{"formula": "Zr4.333Nb1.667Ni16Ge7", "sg": "Fm-3m", "case": "random alloy", "xc": "DFT-r2SCAN", "volume per atom [A^3/atom]": 13.1}
{"formula": "ZnTe", "sg": "#164", "xc": "r2SCAN+rVV10", "volume per atom [A^3/atom]": 28.2, "measured": "ZnTe (F-43m): volume 28.22 Å³/atom (diffraction)"}